Simulation summary

| formula | space group | system | functional | remark | result | experiment |
|---|---|---|---|---|---|---|
| Au$_{4}$Ga$_{3}$Sb$_{3}$ | P3m1, trigonal | Ag$_{Au}$ center (site 3 of 4), 1/12 substitution | r2SCAN+SOC | - | DOS near E$_{F}$ (about ±0.4 eV) 0.352 states/eV per atom | - |
| Ruddlesden–Popper NaLaTiO$_{4}$ | - | S$_{O}$ center (5-fold site), 3.12% S doping | DFT-PBEsol | - | calculated largest E$_{g}$ near the Fermi energy 2.204 eV; calculated electronic gap between occupied and empty levels 2.204 eV | - |
| Nb$_{2}$C | P$\bar{3}$m1, trigonal | - | SG4 | - | DOS near E$_{F}$ (about ±0.4 eV) 0.527 states/eV per atom | - |
| ordered TiMo$_{4}$Ge$_{1.5}$Si$_{1.5}$ | P1, triclinic | neutral v$_{Ti}$ center, supercell size: 32 atoms, reference: pure elements | DFT-HSE06 | doubtful: it includes the strain energy of another functional's geometry | ΔE$_{f}$ 2.4 eV | - |
| Ti$_{2}$NbCo$_{3}$ | Imma, orthorhombic | neutral Ti$_{Nb}$ center, supercell size: 24 atoms, reference: pure elements | DFT-PBEsol | - | ΔE$_{f}$ -0.3 eV | - |
| ZrV$_{3}$C$_{4}$ | R$\bar{3}$m, rhombohedral | N$_{C}$ center (next to 6 V), 1/16 substitution | DFT-HSE06 | - | DOS near E$_{F}$ (about ±0.4 eV) 0.285 states/eV per atom | - |
| CsKTe$_{3}$ | Cmc2$_{1}$, orthorhombic | - | PET-OMAD-S (machine-learned potential) | - | bulk elastic modulus 16 GPa | - |
| Sn7Ge3Si4 | P1 | neutral Ge vacancy (site 1 of 3), 42-atom cell | OFR2 | doubtful: a label or description may not fit the structure that was computed | DOS near E$_{F}$ (about ±0.4 eV) 0.234 states/eV per atom | - |
| (1 1 0) GaAlNP surface | Pmc2$_{1}$, orthorhombic | 6.1 Å thick film | MACE-MPA-0 (machine-learned potential) | - | γ$_{surf}$ 0.7 J m-2 | - |
| alpha-WO$_{3}$ | P4/ncc, tetragonal | - | DFT-r2SCAN | - | cell length a 5.220 angstrom; c lattice constant 7.946 angstrom | a = 5.288, c = 7.863 Å (diffraction) |
| MoVTe$_{4}$ | Cm, monoclinic | 2D slab, 1-layer | vdW-DF2 | doubtful: it includes the strain energy of another functional's geometry | formation energy 0.1 eV per atom | - |
| (1 0 0) Co$_{2}$N surface | Pnnm, orthorhombic | 8.4 Å thick film | DFT-PBEsol | - | γ$_{surf}$ 2.4 J m-2 | - |
| CoPdP | P4/nmm, tetragonal | Mn$_{Co}$ center, 1/8 substitution | AM05 | - | DOS near E$_{F}$ (about ±0.4 eV) 0.404 states/eV per atom | - |
| Nb$_{6}$MnRh | Pm$\bar{3}$, cubic | - | HISS | - | DOS near E$_{F}$ (about ±0.4 eV) 0.564 states/eV per atom | - |
| La$_{2}$NiZn$_{3}$ | Pmm2, orthorhombic | - | HSEsol | - | DOS near E$_{F}$ (about ±0.4 eV) 0.619 states/eV per atom | - |
| Y$_{2}$IrRh | P4/mmm, tetragonal | Au$_{Rh}$ center, 1/8 substitution | DFT-r2SCAN | - | substitution energy 0.0 eV | - |
| (0 0 1) Rb$_{2}$CuCl$_{2}$Br$_{2}$ surface | Cmce, orthorhombic | 10.7 Å thick film | DFT (LDA) | - | net magnetization 0.1 μB per atom | - |
| (11$\bar{2}$0) CaNiSi$_{2}$ surface | P6$_{3}$/mmc, hexagonal | 5.8 Å thick film | DFT-PBEsol | - | γ$_{surf}$ 1.3 J m-2 | - |
| AuCuIn | - | (001) film, about 14 Å thick (on the ordered crystal's own axes), with Sn for the outermost In | DFT-HSE06 | doubtful | work function Φ 4.5 eV | - |
| (0 1 0) Mg$_{2}$GeO$_{4}$ surface | Pbam, orthorhombic | 9.0 Å thick film | LAK | - | calculated E$_{g}$ 4.1 eV | Mg2GeO4 (spinel, Fd-3m): optical gap = 5.1 eV (film, spectroscopic ellipsometry) |
| Ba6Sr2Pd | Fm-3m | (111) surface, 21.6 Å film | HISS | - | calculated E$_{g}$ 0.0 eV | - |
| Zr2MoCu | - | (110) film, about 7 Å thick, with Au for the outermost Cu | DFT-PBEsol | - | DOS near E$_{F}$ (about ±0.2 eV) 1.068 states/eV per atom | - |
| In8Bi4Se3S | C222 | - | r2SCAN+rVV10 | doubtful: it includes the strain energy of another functional's geometry | energy of mixing ΔE$_{mix}$ (reference states: In$_{2}$BiSe and In$_{2}$BiS, both in space group I41/amd) 1.462 meV/atom | - |
| HfZr$_{2}$NbS$_{8}$ | C2/m, monoclinic | - | rev-vdW-DF2 | - | DOS near E$_{F}$ (about ±0.4 eV) 0.322 states/eV per atom | - |